{"compound": "Sc2Ga2AlN5", "space_group": "No. 12", "method": "MACE-MPA-0+D3(BJ) (machine-learned potential)", "compression modulus [GPa]": 216}
{"compound": "Cr3TaNb2C6", "space_group": "No. 174", "method": "optB88-vdW", "remark": "doubtful: it includes the strain energy of another functional's geometry", "formation energy from the elements [eV atom⁻¹]": 0.0}
{"compound": "GeSi3O8", "space_group": "No. 143", "system": "uniaxial strain ε = -1.5% along [1-100]", "method": "DFT (PBEsol)", "V/N [A^3/atom]": 16}
{"compound": "Li2TlPb", "space_group": "No. 225", "method": "DFT (PBEsol)", "compression modulus [GPa]": 34}
{"compound": "Ru3Co2Cu", "space_group": "No. 6", "system": "uniaxial strain ε = -1% along [010]", "method": "DFT (PBE)", "V/N [A^3/atom]": 13}
{"compound": "InAlO3", "space_group": "R3c", "system": "-1% biaxial strain in the (0001) plane", "method": "DFT (PBEsol)", "electron effective mass m* [mₑ]": 0.29}
{"compound": "Pb2SnSe3", "space_group": "No. 139", "method": "rSCAN", "theoretical direct band gap [eV]": 0.152, "expt.": "Pb2SnSe3 (alloy, Fm-3m): band gap 0.1 eV (film, doped, 2 K, infrared Landau-level magneto-spectroscopy)"}
{"compound": "Mg3SeTe2", "space_group": "No. 156", "system": "(0001) biaxial strain, ε = -0.5%", "method": "DFT (PBEsol)", "length of lattice vector a [Å]": 4.409, "c lattice constant [Å]": 10.93, "mass density [g cm⁻³]": 3.674, "average nearest-neighbor distance [Å]": 2.672, "shortest Mg–neighbor distance in the first coordination shell [Å]": 2.569, "longest Mg–X distance (X = first-shell neighbor) [Å]": 2.784}
{"compound": "MgBeSe2", "space_group": "No. 166", "method": "LDA (VWN)", "theoretical direct band gap [eV]": 1.390}
{"compound": "HfTi2SiO8", "space_group": "No. 47", "system": "at 5 GPa", "method": "LAK", "V/N [A^3/atom]": 10}
{"compound": "MgTiO3", "space_group": "P4mm", "method": "MACE-MPA-0 (machine-learned potential)", "V/N [A^3/atom]": 13, "expt.": "MgTiO3 (R-3): volume 10.25 Å³/atom (diffraction)"}
{"compound": "TiHfCN", "space_group": "No. 119", "method": "DFT (PBEsol)", "average DOS within approximately ±0.2 eV of the Fermi level [states/eV per atom]": 0.296}
{"compound": "TaW2Re", "space_group": "F-43m", "method": "RPBE", "remark": "doubtful", "average DOS within approximately ±0.2 eV of the Fermi level [states/eV per atom]": 0.428}
{"compound": "GeNBr", "system": "sheet, on the lattice of TiNBr", "method": "DFT (PBE)", "theoretical direct band gap [eV]": 1.383}
{"compound": "HfZrSi2O8", "space_group": "No. 38", "method": "HSE06@PBE", "theoretical band gap Eg [eV]": 4.6}
{"compound": "rock-salt LaAs", "method": "PET-OMAD-S (machine-learned potential)", "modulus of rigidity (Hill average) [GPa]": 18.14, "Hill Young's modulus EH [GPa]": 50.40, "single-crystal elastic constant C11 [GPa]": 157.6, "single-crystal elastic constant C12 [GPa]": 34.45, "single-crystal elastic constant C44 [GPa]": 5.36}
{"compound": "KZnAs", "space_group": "P63mc", "method": "PET-OMat-S (machine-learned potential)", "formation energy from the elements [eV atom⁻¹]": -0.4}
{"compound": "CrO3", "space_group": "No. 40", "method": "r2SCAN+rVV10", "V/N [A^3/atom]": 14, "expt.": "volume 14.71 Å³/atom (diffraction)"}
{"compound": "K2TiCl4Br2", "space_group": "No. 44", "method": "PET-OMAD-S (machine-learned potential)", "remark": "without LO-TO splitting", "highest Γ-point phonon frequency [cm^-1]": 338}
{"compound": "CaZn2P2", "space_group": "No. 164", "system": "(0001) biaxial strain, ε = -2%", "method": "DFT (PBEsol)", "strain perpendicular to the (0001) plane [%]": 1.123}
{"compound": "WMoO4", "space_group": "No. 187", "system": "(0001) biaxial strain, ε = -3%", "method": "DFT-LDA", "V/N [A^3/atom]": 10}
{"compound": "beta-Y2Si2O7", "space_group": "No. 12", "system": "(001) biaxial strain, ε = +3%", "method": "HSE06@PBE", "theoretical direct band gap [eV]": 6.355}
{"compound": "Sc2In3AlN6", "space_group": "Cm", "system": "-3.6% biaxial strain in the (001) plane, other dimensions held", "method": "DFT (PBE)", "average nearest-neighbor distance [Å]": 2.160, "shortest Sc–neighbor distance in the first coordination shell [Å]": 2.149, "longest Sc–X distance (X = first-shell neighbor) [Å]": 2.296}
{"compound": "Sc2Ge2Se5", "space_group": "No. 164", "method": "DFT-LDA", "theoretical direct band gap [eV]": 0.758}